Calculated properties

Cl1 Cs1 F2 (R-3m) / r2SCAN+rVV10 / energy of formation -1.93 eV per atom
Ca2 O8 Pt3 (R-3m), (0001) face / HSE06, as a correction to r2SCAN+rVV10 / ionisation energy by HSE06 4.01 eV / electron affinity by HSE06 1.09 eV
Ge2 Ni2 Tm1 (I4/mmm), (103) face / RPBE / adsorption energy of O by RPBE -0.88 eV / adsorption energy of CO by RPBE -1.12 eV / adsorption energy of O less that of CO by RPBE 0.24 eV
K2NiF4-type Ba2ZrO4 / r2SCAN (on a learned potential's structures, which DFT didn't relax again where its forces were small, with any size correction from that potential's own relaxations) / migration barrier for O by vacancies along the easiest path 0.67 eV
Ni1 Sc2 (Fd-3m) / r2SCAN meta-GGA / energy of formation -0.32 eV per atom
Hf1 La1 N2 (R-3m), (10-14) face / r2SCAN meta-GGA / work function 1.71 eV
beta-indium sesquiselenide / rev-vdW-DF2 / density 6.08 g/cm³ / energy above competing phases 7 meV/atom [experiment: In2Se3 (hexagonal): density 5.8 g/cm³ (298 K)]
Ga1 In1 O5 Zn2 (P63/mmc) / r2SCAN meta-GGA / shear modulus 57 GPa / Young's modulus 154 GPa
Rb4Au6Se3S2 (P31m) / G₀W₀@r2SCAN (with r2SCAN's spin-orbit coupling added) / calculated least direct gap by G0W0 with spin-orbit coupling 3.36 eV / calculated excess of the least direct gap over the band gap by G0W0 with spin-orbit coupling 0.05 eV
CaZnBi2 (I4/mmm), (116) surface / r2SCAN meta-GGA / surface energy 0.43 J/m²
Cu1 Ga1 Nb1 (Amm2), (001) face / r2SCAN meta-GGA / surface energy 1.97 J/m²
C1 Ge7 Mg16 N32 Si8 (P1) / r2SCANh / net moment 0.00 μB per atom
B16 Sc7 Ta1 (P6/mmm) / r2SCAN meta-GGA / volume 9.8 Å³ per atom
Al24 Ga7 N32 W1 (P1), (100) face / r2SCAN meta-GGA / surface energy 2.10 J/m²
Li1 Ni1 O8 Te2 (P-1) / r2SCAN+U (remark: the magnetic order is undecided) / net moment 0.08 μB per atom
K2 O3 Zn2 (P21/c) / r2SCAN meta-GGA / density 4.12 g/cm³ / energy above competing phases 1 meV/atom / cohesive energy 3.43 eV/atom
Ca1 P2 Si1 (I-42d) / r2SCAN meta-GGA / density 2.50 g/cm³ / cohesive energy 4.18 eV/atom
Al3 C8 V12 (P63/mcm), O as a dilute alloying solute / r2SCAN meta-GGA / heat of solution of O on C's site -3.54 eV / heat of solution of O on C's site at saturation 1.52 eV / change of volume by one atom of O on C's site -0.1 Å³
Ge2Te3 (C2/m) / HSE06 hybrid DFT / calculated least direct gap 1.76 eV / calculated band gap with spin-orbit coupling 1.56 eV
CsIO3 (caesium iodate) (R3m), S interstitial defect (S_{i}) / the study of a defect in DD-RSH-CAM (with r2SCAN's lattice and size correction) / defect's donor level by DD-RSH-CAM, below the conduction-band bottom 0.84 eV / defect's deepest level by DD-RSH-CAM, from the nearer band edge 1.18 eV
Ca2ZnSi2O7 (P-421m) / r2SCAN meta-GGA / volume 12.7 Å³ per atom [experiment: volume 12.80 Å³/atom (diffraction)]
Al3 Ru1 Sc2 (P63/mmc), (10-10) face / r2SCAN meta-GGA / work function 3.48 eV
Au1 Pd1 (Pmma), (001) face / r2SCAN meta-GGA / work function 5.38 eV
Pr2O2S (praseodymium oxysulphide) (P-3m1), (01-11) face / r2SCAN meta-GGA (remark: 4f levels left out) / ionization potential 5.19 eV
Al9 Ca1 Ni1 (P63/mmc) / r2SCAN meta-GGA / energy of formation -0.25 eV per atom
O4 Sr1 Tm2 (Pnma) / r2SCAN+rVV10 / shear modulus 79 GPa / Young's modulus 198 GPa
F5 O2 Sb3 (P2/c), (010) face / r2SCAN+rVV10 / ionization potential 6.88 eV
Li2PdBr4 (lithium tetrabromopalladate) (C2/m) / r2SCAN+rVV10 / density 4.51 g/cm³ / energy above competing phases 30 meV/atom / cohesive energy 3.08 eV/atom
Ba3 O6 Ru1 (P21/c), (11-1) face / r2SCAN+rVV10 / surface energy 0.73 J/m²
tetragonal barium titanium oxide, neutral O vacancy (V_{O}), in the oxygen-rich limit / r2SCAN meta-GGA / defect formation energy 5.17 eV
Cu5 Pd1 (Cmmm) / r2SCAN meta-GGA / elongation of the equilibrium shape 1 / flatness of the equilibrium shape 1.01 / mean surface energy of the equilibrium shape 1.624 J/m² / formation energy of a 5 nm particle 0.091 eV per atom / sphericity of the equilibrium shape 0.94
Ir1 Mn1 Zr1 (Imma) / r2SCAN meta-GGA / density 11.49 g/cm³ / energy above competing phases -38 meV/atom / cohesive energy 6.05 eV/atom / states at Fermi level 0.63 per eV per atom